DFT results

CoNiF4 (Cmmm), +2.4% biaxial strain in the (001) plane
functional: DFT-PBE
largest local spin magnetic moment μ_spin: 2.516 μ_B
E(ε) − E(0): 5.774 meV per atom
half-trace of the in-plane stress tensor (compression negative): 3.198 GPa

Ni2Mn3O8 (Cmce)
functional: DFT-r2SCAN
largest local spin magnetic moment μ_spin: 2.880 μ_B

orthorhombic CdCoO2 (No. 47), at 4.5 GPa
functional: SCAN
largest local spin magnetic moment μ_spin: 2.662 μ_B

monoclinic NaMgMnF6 (No. 15)
functional: DFT-r2SCAN
largest local spin magnetic moment μ_spin: 3.740 μ_B

BaAgMn2F7 (Imma)
functional: PBE+U
largest local spin magnetic moment μ_spin: 4.680 μ_B

rhombohedral La2ScFeO6 (No. 148), at 10 GPa
functional: DFT-PBEsol
largest local spin magnetic moment μ_spin: 0.907 μ_B

Al2Mo (Fm-3m), on the lattice of Al2Cu
functional: DFT-PBE
remark: doubtful
largest local spin magnetic moment μ_spin: 0.356 μ_B

monoclinic Cr2TiS4 (No. 12), +1% uniaxial strain along [001]
functional: DFT-HSE06
largest local spin magnetic moment μ_spin: 2.785 μ_B

hexagonal Eu2SrTi3O9 (No. 194)
functional: PBE+U
largest local spin magnetic moment μ_spin: 6.700 μ_B

orthorhombic KFeBO3 (No. 19)
functional: PBE+U
largest local spin magnetic moment μ_spin: 3.730 μ_B

alpha-cobalt sulfate, +2.4% biaxial strain in the (100) plane, other dimensions held
functional: DFT-r2SCAN
largest local spin magnetic moment μ_spin: 2.739 μ_B
E(ε) − E(0): 4.862 meV per atom
half-trace of the in-plane stress tensor (compression negative): 3.448 GPa
measured: unstrained CoSO4 (α, Cmcm): ordered moment 3.3 μB (for Co, 4.2 K)

Gd2NiIn10 (I4/mmm)
functional: PBE+U
largest local spin magnetic moment μ_spin: 6.990 μ_B

monoclinic V2NiO3F3 (No. 7)
functional: PBE+U
largest local spin magnetic moment μ_spin: 1.930 μ_B

orthorhombic HfZr2VO8 (No. 38)
functional: r²SCAN+rVV10
largest local spin magnetic moment μ_spin: 1.028 μ_B

CuCrVO4 (Imma)
functional: PBE+U
largest local spin magnetic moment μ_spin: 3.660 μ_B

Bi2RuFeO6 (R3), -0.5% biaxial strain in the (0001) plane
functional: DFT-PBEsol
largest local spin magnetic moment μ_spin: 3.596 μ_B
E(ε) − E(0): 0.451 meV per atom
half-trace of the in-plane stress tensor (compression negative): -1.157 GPa

cubic Eu2NiMoO6 (No. 225)
functional: PBE+U
largest local spin magnetic moment μ_spin: 6.710 μ_B

Sr2HfMnO6 (P4/mmm)
functional: RPBE
remark: not the ground state
largest local spin magnetic moment μ_spin: 2.736 μ_B

CrPS4 (chromium thiophosphate), nanosheet
functional: rSCAN
largest local spin magnetic moment μ_spin: 2.734 μ_B

MnTiO4 (Cmmm), +2.4% biaxial strain in the (100) plane, other dimensions held
functional: DFT (LDA)
largest local spin magnetic moment μ_spin: 2.514 μ_B
E(ε) − E(0): 20.70 meV per atom
half-trace of the in-plane stress tensor (compression negative): 14.28 GPa

Tl2CoAlF7 (Imma)
functional: DFT-r2SCAN
largest local spin magnetic moment μ_spin: 2.780 μ_B

VCo2Ni (R-3m)
functional: DFT-PBE
largest local spin magnetic moment μ_spin: 0.410 μ_B

MnP-type iron monophosphide (No. 62), -1% biaxial strain in the (001) plane
functional: DFT-PBE
largest local spin magnetic moment μ_spin: 0.644 μ_B
half-trace of the in-plane stress tensor (compression negative): -4.018 GPa
measured: unstrained FeP (MnP type, Pnma): ordered moment 0.41 μB (for Fe, double helix)

monoclinic Mg2Cr3CoO8 (No. 12)
functional: PBE+U
largest local spin magnetic moment μ_spin: 2.940 μ_B

Sr3Mn2O8 (R-3m), on the lattice of Ba3Mn2O8
functional: DFT-r2SCAN
largest local spin magnetic moment μ_spin: 1.711 μ_B

K3MoCl6 (Fm-3m)
functional: SCAN
largest local spin magnetic moment μ_spin: 2.457 μ_B

cubic HgMn5O8 (No. 216)
functional: DFT-r2SCAN
largest local spin magnetic moment μ_spin: 4.480 μ_B

orthorhombic NaNiGeO4 (No. 19)
functional: PBE+U
largest local spin magnetic moment μ_spin: 2.120 μ_B

rhombohedral TiVO3 (No. 161)
functional: DFT-PBEsol
largest local spin magnetic moment μ_spin: 1.019 μ_B

σ-Ni2P2O7 (P21/c), -2% biaxial strain in the (001) plane
functional: HSEsol
remark: not the ground state
largest local spin magnetic moment μ_spin: 1.749 μ_B

rhombohedral Cr2Te3 (chromium(III) telluride) (No. 148), +3.6% uniaxial strain along [0001], other dimensions held
functional: DFT-PBEsol
largest local spin magnetic moment μ_spin: 2.857 μ_B
E(ε) − E(0): 5.768 meV per atom
uniaxial tensile stress (negative in compression): 2.146 GPa
measured: unstrained Cr2Te3 (trigonal, Cr-deficient NiAs-type, P-31c): ordered moment 2.6 μB (for Cr, neutron diffraction)

orthorhombic Mn2SO4 (No. 62)
functional: PBE+U
largest local spin magnetic moment μ_spin: 4.620 μ_B